Simulation summary

PBEsol gives breithauptite (NiSb) in P63/mmc an incompressibility of 129 GPa. PET-OMat-S (machine-learned potential) gives Al2 Cu1 Ir1 in P4/mmm, No. 123 an incompressibility of 169 GPa. PET-OMAD-S (machine-learned potential) predicts that fluorite-type ScH2 has an incompressibility of 96 GPa. Measurements on ScH2 (Fm-3m) find a bulk modulus of 114 GPa. MACE-MPA-0 (machine-learned potential) gives C2 Nb1 Zr1 in P4/nmm, No. 129 (superlattice, 2/2 stacking) an incompressibility of 290 GPa. PBEsol gives Cu1 Ir1 in P4/mmm, No. 123 an incompressibility of 262 GPa. PBEsol predicts that dolomite (CaMgC2O6) has an incompressibility of 97 GPa. In experiments on it, the bulk modulus is 94.8 GPa (trigonal, 298 K, adiabatic, Hill average from measured single-crystal stiffnesses, ultrasonic pulse). PET-OMAD-S (machine-learned potential) predicts that WP in I41md has an incompressibility of 247 GPa. PBEsol gives Al1 N4 Sc1 Y2 in Cmmm, No. 65 an incompressibility of 179 GPa. PET-OMAD-S (machine-learned potential) gives Ge1 In2 Mg1 N4 in I-4, No. 82 an incompressibility of 141 GPa. PET-OMAD-S (machine-learned potential) predicts that Ga3 P2 Sb1 in P3m1, No. 156 has an incompressibility of 66 GPa. PBE+D3(BJ) predicts that BaCl2 in Fm-3m (on the lattice of SrCl2) has an incompressibility of 58 GPa. Experimentally, unstrained BaCl2 (Pnma) has a bulk modulus of 47.2 GPa. PET-OMAD-S (machine-learned potential) predicts that L10 TiAl (at 8 GPa) has an incompressibility of 136 GPa. When TiAl (γ, P4/mmm) at ambient pressure is measured, the bulk modulus is 111 GPa. PBE gives MgGeN2 in R-3m an incompressibility of 188 GPa. PBE predicts that rock-salt ScP in Fm-3m has an incompressibility of 98 GPa. PBEsol gives N1 Sr2 in R-3m, No. 166 an incompressibility of 27 GPa. Experiment gives N1 Sr2 (R-3m) a bulk modulus of 33 GPa (synchrotron powder XRD in a diamond-anvil cell at room temperature). PBEsol gives TaSiC2 in P3m1 an incompressibility of 208 GPa. PBEsol predicts that Ba1 P2 Pd2 in I4/mmm, No. 139 has an incompressibility of 109 GPa. PBE gives La1 Pb2 Sn1 in P4/mmm, No. 123 an incompressibility of 50 GPa. PET-MAD-S 1.6 (machine-learned potential) predicts that Ta1 W7 in P-4m2, No. 115 has an incompressibility of 232 GPa. PET-OMAD-S (machine-learned potential) gives CdZnS2 in P-4m2 an incompressibility of 68 GPa. PET-MAD-S 1.6 (machine-learned potential) gives Ge2 Ti1 W1 in P4mm, No. 99 an incompressibility of 150 GPa. PET-MAD-S 1.6 (machine-learned potential) gives Ti3AlGe in Pm-3m an incompressibility of 93 GPa. r²SCAN gives As2 Ta1 in I4/mmm, No. 139 an incompressibility of 153 GPa. PBEsol gives Na2LiY3S6 in C2/m an incompressibility of 49 GPa.